* HfRb2Br4I2 (C2/m), +2.4% uniaxial strain along [010], other dimensions held: GGA-PBEsol static dielectric constant κ 8.6
* SnInCuS4 (I-4): GGA-PBEsol (remark: doubtful) static dielectric constant κ 11.7
* Be2PN3 (Cmc21), +1.5% uniaxial strain along [001]: GGA-PBEsol static dielectric constant κ 9.0
* R-niobia: r²SCAN static dielectric constant κ 21.7 [measured: Nb2O5 (amorphous): static permittivity 40]
* In2CdSiO6 (R3), +1.5% biaxial strain in the (0001) plane: r²SCAN static dielectric constant κ 14.6
* ordered BCl1.5I1.5 (P-6): LDA (remark: doubtful: it relaxed to a cell whose proportions differ from the given one's by over 8%) static dielectric constant κ 3.8
* Cd4BeS5 (I-4), at 2 GPa: r2SCAN+D4 static dielectric constant κ 8.7
* ordered Rb0.5K0.5Cl (Fm-3m): SOGGA static dielectric constant κ 8.3
* lanthanum(III) sulfide (P-3m1): r2SCAN+D3(BJ) static dielectric constant κ 18.0 [measured: La2S3 (phase not stated): static permittivity 19.6 (at 1 kHz)]
* ordered Hf0.5Zr0.5O2 (Pc), +1% biaxial strain in the (001) plane, other dimensions held: r²SCAN static dielectric constant κ 25.4 [measured: Hf0.5Zr0.5O2 (alloy, Pca21): static permittivity 36 (10 nm film, 1 kHz, zero bias, oxygen-rich (10 s ozone dose), ferroelectric, small-signal capacitance)]
* ordered Sn0.5Ge2.5N4 (Pm): r²SCAN static dielectric constant κ 10.6
* ordered Cd0.2Mg0.8O (I-4m2), +2.25% shear strain between [001] and [100]: GGA-PBEsol static dielectric constant κ 7.1
* AlGa2ScN4 (Pmm2): r2SCAN+D3(BJ) static dielectric constant κ 10.3
* Zn3MgSTe2Se (Pmm2): r²SCAN static dielectric constant κ 9.6
* rock salt zinc(II) oxide, -0.5% uniaxial strain along [111]: r²SCAN static dielectric constant κ 24.0 [measured: unstrained ZnO (P63mc): static permittivity 9.26]
* GaAl2ScN4 (Pmm2): r²SCAN static dielectric constant κ 9.8
* Cu2ZnBr4 (I-42m): r²SCAN static dielectric constant κ 6.3
* LaBa2SbO6 (R-3): GGA-PBEsol static dielectric constant κ 24.0 [measured: static permittivity 15.8 (polycrystal, resonant modes of a filled microwave cavity)]
* GaScMg3O6 (R3m): r²SCAN static dielectric constant κ 11.1
* Mg2LaTaO6 (R-3): GGA-PBEsol static dielectric constant κ 39.4
* AgSbF6 (R-3), at 6 GPa: r²SCAN static dielectric constant κ 5.2
* ordered Al0.5Ga0.5N (R3m), -0.8% biaxial strain in the (0001) plane: GGA-PBEsol static dielectric constant κ 9.3
* Mg2Cd3Te5 (I-4m2), +2.4% uniaxial strain along [100]: r²SCAN static dielectric constant κ 9.3
* Li2MgSiTe4 (I-42m), -2% uniaxial strain along [100]: GGA-PBEsol static dielectric constant κ 8.6